DFT results

According to non-SCC DFTB (tight binding), 6H-carborundum (P6<sub>3</sub>mc, no. 186) (P63mc (form 1) before relaxation) (remark: doubtful: it includes the strain energy of another functional's geometry) has a ΔE relative to P3m1 of -734.1 meV/atom.

At the r²SCAN level, Cs<sub>2</sub>SiBrI<sub>5</sub> (I4mm, no. 107) shows a calculated minimum vertical band gap of 0.629 eV.

According to GGA-PBE, Al<sub>3</sub>NSb<sub>2</sub> (I-4m2, no. 119) (cell parameters taken from Al<sub>3</sub>NAs<sub>2</sub>) has a mean nearest-neighbour distance of 2.217 Å and a mean distance d<sub>avg</sub> of the 4 nearest atoms from the Sb site of 2.520 Å.

According to PET-OMat-S (machine-learned potential), hcp scandium (P = 1.5 GPa) (remark: without LO-TO splitting) has a highest Γ-point phonon frequency of 235 cm^-1. In the lab, Sc (P63/mmc) at ambient pressure shows a highest zone-centre phonon of 230.5 cm⁻¹ (inelastic neutron scattering).

At the PBEsol+D3 level, KBe<sub>2</sub>BO<sub>3</sub>F<sub>2</sub> (R32, no. 155) (P = 5 GPa) shows a calculated band gap of 7.16 eV.

At the SevenNet-l3i5 (machine-learned potential) level, Si<sub>2</sub>As<sub>2</sub>O (Cmc2<sub>1</sub>, no. 36) shows a lowest optical phonon frequency at Γ (imaginary shown as negative) of 69.73 cm^-1.

According to r²SCAN+D4, InB<sub>3</sub>N<sub>4</sub> (P-43m, no. 215) has an average volume per atom of 8.0 Å^3/atom.

According to GGA-PBEsol, PtNi<sub>3</sub>SiGe<sub>3</sub> (Pm, no. 6) has an electronic DOS in a window of about ±0.2 eV centered on the Fermi energy of 0.302 states/eV per atom.

According to GGA-PBEsol, Ca<sub>2</sub>NH (dicalcium nitride hydride) (P-3m1, no. 164) (-3% [0001] uniaxial strain) has a static relative permittivity of 15.9.

According to r²SCAN, rocksalt indium monoarsenide (+1.6% isotropic strain within the (111) plane) has an electronic DOS in a window of about ±0.2 eV centered on the Fermi energy of 0.537 states/eV per atom, a mean Fermi speed of 7.909 10⁵ m/s, a strain energy E<sub>s</sub> of 3.968 meV/atom and a half-trace of the in-plane stress tensor (compression negative) of 1.607 GPa.

At the Stillinger-Weber (force field) level, Zn<sub>2</sub>SSe (P3m1, no. 156) shows an average volume per atom of 21.4 Å^3/atom.

At the SCAN level, Sn<sub>2</sub>CO<sub>6</sub> (C222, no. 21) shows a calculated band gap of 2.21 eV.

According to SCAN, Ga<sub>2</sub>AsBi (P-4m2, no. 115) (P = 2 GPa) (remark: doubtful: the cells may differ in a second way, such as a distortion that only some of them made, so their differences needn't come from the stated change) has an electronic DOS in a window of about ±0.2 eV centered on the Fermi energy of 0.379 states/eV per atom and a mean Fermi speed of 10.94 10⁵ m/s.

At the GGA-PBEsol level, InGaAl2Sb4 (Pmm2) (at 2 GPa) shows a calculated band gap of 0.50 eV.

According to HSE, YScInN<sub>3</sub> (P3m1, no. 156) (+1.5% isotropic strain within the (0001) plane) has a calculated minimum vertical band gap of 3.222 eV.

According to GGA-PBE, CdMn<sub>2</sub>ZnTe<sub>4</sub> (Cm, no. 8) (+2% isotropic strain within the (001) plane) has a net spin moment of 1.25 μB/atom.

According to rigid-ion Morse (force field), MgNi2O3 (P-3m1) (-3% biaxial strain in the (0001) plane) (remark: without LO-TO splitting) has a highest Γ-point phonon frequency of 749 cm^-1.

According to GGA-PBEsol, SrSnPb2 (P4/mmm) (remark: doubtful) has an electronic DOS in a window of about ±0.2 eV centered on the Fermi energy of 0.360 states/eV per atom and a mean Fermi speed of 4.821 10⁵ m/s.

According to GGA-PBEsol, Co<sub>3</sub>NiSi<sub>8</sub> (Pm-3m, no. 221) (+2.4% [001] uniaxial strain) has an electronic DOS in a window of about ±0.4 eV centered on the Fermi energy of 0.306 states/eV per atom.

At the GGA-PBEsol level, TaNbC<sub>2</sub> (C2/m, no. 12) (C2/m-type ordering) shows an average volume per atom of 11.0 Å^3/atom.

At the r²SCAN level, a two-dimensional (2D) nanosheet of PdTaNbS<sub>6</sub> shows an electronic DOS in a window of about ±0.2 eV centered on the Fermi energy of 0.157 states/eV per atom.

At the vdW-DF-C09 level, C49 TiSi2 (Cmcm) shows an electronic DOS in a window of about ±0.2 eV centered on the Fermi energy of 0.267 states/eV per atom.

According to PET-OMAD-S (machine-learned potential), Ag<sub>6</sub>GaSb (Pmm2, no. 25) has a lowest optical phonon frequency at Γ (imaginary shown as negative) of 56.87 cm^-1.

According to r²SCAN, SrAl4 (I4/mmm) (+0.8% biaxial strain in the (100) plane) has an average volume per atom of 22.4 Å^3/atom.

At the r²SCAN+rVV10 level, PtSnWS<sub>6</sub> (P3m1, no. 156) shows a calculated band gap of 0.00 eV.

At the LDA level, a two-dimensional (2D) nanosheet of CoNiBr<sub>4</sub> (both in-plane lattice constants changed by +1.5%) shows a workfunction of 5.81 eV.

According to rigid-ion Morse (force field), GeSiO<sub>4</sub> (Cmmm, no. 65) (-0.8% isotropic strain within the (001) plane) has a strain energy E<sub>s</sub> of 1.751 meV/atom and a half-trace of the in-plane stress tensor (compression negative) of -4.017 GPa.

According to rigid-ion Morse (force field), MgZnO<sub>2</sub> (R-3m, no. 166) (-0.8% [1-100] uniaxial strain) has a strain energy E<sub>s</sub> of 0.511 meV/atom and a uniaxial stress (tension positive) of -2.204 GPa.

At the HSE06@PBE level, beta-trisilicon tetranitride (P6<sub>3</sub>/m, no. 176) (ε<sub>biax</sub> = +2.4% in the (0001) plane, all other strains zero) shows a calculated band gap of 5.68 eV. Experiment gives unstrained Si3N4 (amorphous) a band gap of 4.8 eV (photoelectron spectroscopy).

At the LDA level, HfNbCN (R3m, no. 160) (+1.5% [1-100] uniaxial strain) shows an average volume per atom of 11.2 Å^3/atom.

At the GGA-PBEsol level, Hf<sub>2</sub>TiVO<sub>8</sub> (Cm, no. 8) (-1% isotropic strain within the (100) plane) shows a maximum local spin moment of 0.716 μ_B, a strain energy E<sub>s</sub> of 2.107 meV/atom and a half-trace of the in-plane stress tensor (compression negative) of -2.642 GPa.

At the MACE-MPA-0 (machine-learned potential) level, Ag<sub>2</sub>Ni<sub>3</sub>Sn<sub>2</sub> (Cm, no. 8) shows a formation energy of 0.02 eV atom⁻¹.